Computed values

r2SCAN meta-GGA gives cubic sodium tetraselenophosphate a V/N of 24.4 A^3/atom.
r2SCAN meta-GGA predicts that rhombohedral Cl3InZn (R3m) has a V/N of 23.6 A^3/atom.
r2SCAN meta-GGA predicts that monoclinic N21Si17 (C2/m) has a V/N of 11.0 A^3/atom.
r2SCAN meta-GGA gives YTiO3Br (C2/m) a V/N of 15.8 A^3/atom.
r2SCAN meta-GGA gives orthorhombic Li4N4WZn (Pmmn) a V/N of 10.8 A^3/atom.
r2SCAN+rVV10 predicts that monoclinic O4S2Zn (C2/c) has a V/N of 12.8 A^3/atom.
r2SCAN meta-GGA gives triclinic F4HgSb (P1) a V/N of 19.4 A^3/atom.
r2SCAN meta-GGA predicts that monoclinic AcAgPo2 (P2_1/c) has a V/N of 34.6 A^3/atom.
r2SCAN meta-GGA predicts that L12 ZrPt3 (Pm-3m) has a V/N of 16.3 A^3/atom. Measurements on ZrPt3 (Pm-3m) find a volume of 15.88 Å³/atom (diffraction).
r2SCAN+rVV10 gives I2O5 (P21/c) a V/N of 14.9 A^3/atom.
optB86b-vdW predicts that triclinic Br6HgPb2 (P-1) has a V/N of 32.8 A^3/atom.
r2SCAN meta-GGA gives tetragonal As4CuGeInSi (I-4) a V/N of 22.8 A^3/atom.
r2SCAN+rVV10 predicts that monoclinic F4H2O (Cm) has a V/N of 12.3 A^3/atom.
r2SCAN meta-GGA predicts that tetragonal AgCuHoIn (P4/nmm) has a V/N of 19.1 A^3/atom.
r2SCAN meta-GGA predicts that monoclinic C2LiN4Sc (C2/m) has a V/N of 11.3 A^3/atom.
r2SCAN+rVV10 gives trigonal AlHSnSr (P3m1) a V/N of 22.1 A^3/atom.
r2SCAN meta-GGA predicts that hexagonal IrMg3 (P6_3/mmc) has a V/N of 18.4 A^3/atom. Measurements on it find a volume of 18.43 Å³/atom (diffraction).
optB86b-vdW gives rhombohedral Bi2PbPo2Te2 (R-3m) a V/N of 35.4 A^3/atom.
HSE06 hybrid DFT gives rhombohedral Pb2InNbO6 (lead indium niobate) (R3) a V/N of 13.9 A^3/atom.
r2SCAN meta-GGA predicts that orthorhombic Cs3CuGe4 (Cmcm) has a V/N of 35.7 A^3/atom.
HSE06 hybrid DFT gives half-Heusler sodium zinc antimonide a V/N of 23.4 A^3/atom. Measurements on NaZnSb (P4/nmm) find a volume of 24.61 Å³/atom (diffraction).
r2SCAN meta-GGA gives NbP5O15 (P1) a V/N of 13.8 A^3/atom.
rev-vdW-DF2 predicts that hexagonal HgS2Ta (P6_3/mmc) has a V/N of 21.8 A^3/atom.
HSE06+D3 gives HfI2Cl2 (P2/c) a V/N of 33.1 A^3/atom.